DFT results

Calculations on a neutral oxygen vacancy (V_{O}) (next to 4 Mg and 2 Zn) in Mg2ZnO3 [P21/m] (24-atom host supercell) with GGA-PBEsol yield a theoretical largest E_g near the Fermi energy of 1.955 eV and a theoretical highest occupied to lowest unoccupied eigenvalue gap of 1.955 eV.
With BLYP, we obtain for ordered Sn0.2Si0.8C [P3m1] a theoretical largest E_g near the Fermi energy of 0.990 eV and a theoretical highest occupied to lowest unoccupied eigenvalue gap of 0.990 eV.
Calculations on Pb2CdS2Se [P3m1] with HSE06@PBE yield a theoretical largest E_g near the Fermi energy of 1.052 eV and a theoretical highest occupied to lowest unoccupied eigenvalue gap of 1.052 eV.
Calculations on a neutral sulfur vacancy (V_{S}) in a sheet of WS2 (36-atom host supercell) with HSE06@PBE yield a theoretical largest E_g near the Fermi energy of 1.873 eV and a theoretical highest occupied to lowest unoccupied eigenvalue gap of 1.873 eV.
Calculations on copper at the zinc position (Cu_{Zn}) in a sheet of MgMnZn2Cl8 (1 of 6 replaced) with GGA-PBE (remark: doubtful: the moment doesn't fit the electron count, so bands are partly filled on this k-mesh) yield a theoretical largest E_g near the Fermi energy of 1.988 eV and a theoretical highest occupied to lowest unoccupied eigenvalue gap of 0.000 eV.
With r2SCAN+D3(BJ), we obtain for antimony at the tin position (Sb_{Sn}) (next to 2 S and 4 Se) in ordered SnS0.5Se1.5 [Pc] (25% Sb doping) a theoretical largest E_g near the Fermi energy of 0.202 eV and a theoretical highest occupied to lowest unoccupied eigenvalue gap of 0.000 eV.
With HSE, we obtain for brookite TiO2 [Pbca] a theoretical largest E_g near the Fermi energy of 3.884 eV and a theoretical highest occupied to lowest unoccupied eigenvalue gap of 3.884 eV. Experiment gives it a band gap of 3.13 eV (brookite).
With HSE, we obtain for neutral lead on the silicon site (Pb_{Si}) (site 4 of 4) in PbSi4C5 [R3m] (30-atom host supercell) a theoretical largest E_g near the Fermi energy of 1.066 eV and a theoretical highest occupied to lowest unoccupied eigenvalue gap of 1.066 eV.
Calculations on a neutral carbon vacancy (V_{C}) (site 4 of 4) in CaMgC4 [Cm] (24-atom host supercell) with PBE0@PBE yield a theoretical largest E_g near the Fermi energy of 2.322 eV, a theoretical highest occupied to lowest unoccupied eigenvalue gap of 2.322 eV, a net spin magnetization integrated over the cell of 2 μB and a maximum spin magnetic moment on a single atom of 0.468 μB.
With PBE+D3, we obtain for Mg3As2 [P42/nmc] a theoretical largest E_g near the Fermi energy of 1.272 eV and a theoretical highest occupied to lowest unoccupied eigenvalue gap of 1.272 eV. When Mg3As2 (cubic, Ia-3) is measured, the band gap is 2.6 eV.
With PW91, we obtain for ScInAlN3 [P3m1] a theoretical largest E_g near the Fermi energy of 1.708 eV and a theoretical highest occupied to lowest unoccupied eigenvalue gap of 1.708 eV.
With HSE06@PBE, we obtain for ordered SnS1.75Se0.25 [R3m] a theoretical largest E_g near the Fermi energy of 1.640 eV and a theoretical highest occupied to lowest unoccupied eigenvalue gap of 1.640 eV.
Calculations on Ti3N2O3 [Cm] with HSE yield a theoretical largest E_g near the Fermi energy of 2.840 eV and a theoretical highest occupied to lowest unoccupied eigenvalue gap of 2.840 eV.
With GGA-PBE, we obtain for a neutral scandium vacancy (V_{Sc}) in ordered Sc0.5In0.25Ga0.25N [R-3m] (32-atom host supercell) (remark: doubtful: the moment doesn't fit the electron count, so bands are partly filled on this k-mesh) a theoretical largest E_g near the Fermi energy of 1.801 eV and a theoretical highest occupied to lowest unoccupied eigenvalue gap of 0.000 eV.
With HSE, we obtain for a neutral lead vacancy (V_{Pb}) in clausthalite (PbSe) (32-atom host supercell) a theoretical largest E_g near the Fermi energy of 0.818 eV, a theoretical highest occupied to lowest unoccupied eigenvalue gap of 0.000 eV, a net spin magnetization integrated over the cell of 2 μB and a maximum spin magnetic moment on a single atom of 0.083 μB. In experiments on undoped PbSe (Fm-3m), the band gap is 0.27 eV (powder, diffuse reflectance).
Calculations on ordered Cd0.5Zn0.5Se [P-4m2] (biaxially strained by +3% in the (001) plane) with GGA-PBEsol yield a theoretical largest E_g near the Fermi energy of 0.717 eV and a theoretical highest occupied to lowest unoccupied eigenvalue gap of 0.717 eV. As measured, unstrained Cd0.5Zn0.5Se (alloy, F-43m) has a band gap of 2.1 eV (experimental value quoted from Adachi's 2009 compilation).
With vdW-DF-cx, we obtain for ScCu2InO4 [P-3m1] (biaxially strained by -1% in the (0001) plane) a theoretical largest E_g near the Fermi energy of 0.609 eV and a theoretical highest occupied to lowest unoccupied eigenvalue gap of 0.609 eV.
With r²SCAN, we obtain for Ge substituting for P in HfPN3 [Amm2] (1 in 6) (remark: doubtful: the moment doesn't fit the electron count, so bands are partly filled on this k-mesh) a theoretical largest E_g near the Fermi energy of 1.302 eV and a theoretical highest occupied to lowest unoccupied eigenvalue gap of 0.000 eV.
With GGA-PBE, we obtain for germanium at the phosphorus position (Ge_{P}) in GaP (6.25% Ge doping) a theoretical largest E_g near the Fermi energy of 1.307 eV and a theoretical highest occupied to lowest unoccupied eigenvalue gap of 0.000 eV. Experiment gives undoped GaP (cubic, F-43m) a band gap of 2.26 eV (300 K).
Calculations on MgScAlO4 [R3m] with HSE yield a theoretical largest E_g near the Fermi energy of 5.905 eV and a theoretical highest occupied to lowest unoccupied eigenvalue gap of 5.905 eV.
With GGA-PBE, we obtain for a neutral Ag vacancy in AgNO3 [R3c] (40-atom cell) a theoretical largest E_g near the Fermi energy of 1.844 eV and a theoretical highest occupied to lowest unoccupied eigenvalue gap of 0.000 eV.
With HSE, we obtain for CuAlCr4S8 [I-4m2] a theoretical largest E_g near the Fermi energy of 1.535 eV, a theoretical highest occupied to lowest unoccupied eigenvalue gap of 1.535 eV and a maximum spin magnetic moment on a single atom of 2.830 μB. In experiments on CuAlCr4S8 (orthorhombic distorted breathing pyrochlore, Imm2), the ordered moment is 2.2 μB (for Cr, 2 K, powder neutron diffraction).
With LDA, we obtain for an ultrathin sheet of Hf2ZrS6 a theoretical largest E_g near the Fermi energy of 1.105 eV and a theoretical highest occupied to lowest unoccupied eigenvalue gap of 1.105 eV.
With HSE06@PBE, we obtain for alpha-GeS a theoretical largest E_g near the Fermi energy of 1.767 eV and a theoretical highest occupied to lowest unoccupied eigenvalue gap of 1.767 eV. Experimentally, it has a band gap of 1.8 eV (orthorhombic).
Calculations on Ga5AlP6 [P3m1] with PW91 yield a theoretical largest E_g near the Fermi energy of 1.412 eV and a theoretical highest occupied to lowest unoccupied eigenvalue gap of 1.412 eV.
With PBE0@PBE, we obtain for neutral arsenic on the boron site (As_{B}) in cristobalite-type BAsO4 [I-4] (30-atom host supercell) a theoretical largest E_g near the Fermi energy of 5.162 eV and a theoretical highest occupied to lowest unoccupied eigenvalue gap of 5.162 eV.
Calculations on ordered Ge2.5Si0.5N4 [Pm] with GGA-PBE yield a theoretical largest E_g near the Fermi energy of 2.268 eV and a theoretical highest occupied to lowest unoccupied eigenvalue gap of 2.268 eV.
Calculations on a neutral Se-on-Sn antisite in HfSnS3Se [P3m1] (24-atom cell) with PBE0@PBE yield a theoretical largest E_g near the Fermi energy of 2.032 eV and a theoretical highest occupied to lowest unoccupied eigenvalue gap of 2.032 eV.
Calculations on ordered Ge0.5Si2.5N4 [Pm] with PBEsol0 yield a theoretical largest E_g near the Fermi energy of 6.161 eV and a theoretical highest occupied to lowest unoccupied eigenvalue gap of 6.161 eV.
Calculations on cinnabar (HgS) [P3221] with HSE06@PBE yield a theoretical largest E_g near the Fermi energy of 1.949 eV and a theoretical highest occupied to lowest unoccupied eigenvalue gap of 1.949 eV. In experiments on it, the band gap is 2.07 eV (red).
Calculations on MgZn2Te3 [P3m1] with HSE03 yield a theoretical largest E_g near the Fermi energy of 1.998 eV and a theoretical highest occupied to lowest unoccupied eigenvalue gap of 1.998 eV.
With optB88-vdW, we obtain for a neutral oxygen vacancy (V_{O}) (site 6 of 8) in Ti3GeO8 [Cm] (36-atom host supercell) a theoretical largest E_g near the Fermi energy of 2.796 eV and a theoretical highest occupied to lowest unoccupied eigenvalue gap of 0.000 eV.